Calculated properties

| Crystal | Symmetry | Case | Functional | Result | measured |
|---|---|---|---|---|---|
| HP-Bi2O3 | P31c | -0.8% biaxial strain in the (10-10) plane | DFT-r2SCAN | lattice constant c 6.038 Å; density 9.765 g/cm³; mean distance to the nearest neighbour 2.123 Å; shortest distance from Bi to its first shell of neighbours 2.117 Å; longest distance from Bi to its first shell of neighbours 2.413 Å; strain normal to the (10-10) plane 0.357 % | unstrained Bi2O3 (α (bismite), P21/c): density = 9.371 g/cm³ (298 K, X-ray density) |
| Ag2HgGeSe3Te | Cm | at 4 GPa | DFT-r2SCAN | lattice constant a 8.485 Å; lattice constant b 8.092 Å; lattice constant c 7.153 Å; density 7.003 g/cm³; mean distance to the nearest neighbour 2.463 Å; shortest distance from Ag to its first shell of neighbours 2.534 Å | - |
| rhombohedral TaHfCN | R3m | - | DFT-HSE06 | energy of formation -1.2 eV/atom | - |
| monoclinic CdBiS2Br | C2/m | - | DFT-PBEsol | volume 24 Å³/atom | volume = 24.94 Å³/atom (293 K, diffraction) |
| rhombohedral CaGa2TiO6 | R3 | - | evGW@r2SCAN | calculated band gap 6.4 eV | - |
| TaNb2 | Cmmm | - | DFT-PBEsol | density of states within about 0.2 eV of the Fermi level 1.442 states/eV per atom; shear modulus (Hill average) 46.59 GPa; Young's modulus (Hill average) 129.3 GPa; Poisson's ratio (Hill average) 0.387; longitudinal speed of sound in a polycrystal 4.680 km/s; transverse speed of sound in a polycrystal 2.008 km/s | - |
| cubic Nd3SrN | Pm-3m | - | LDA+U | density of states within about 0.2 eV of the Fermi level 1.179 states/eV per atom; spin polarisation near the Fermi level -12.30 %; largest spin moment on one atom 3.016 μB | - |
| monoclinic CuBi2F8 | C2/m | - | MGGAC | net moment 0.1 μB/atom | - |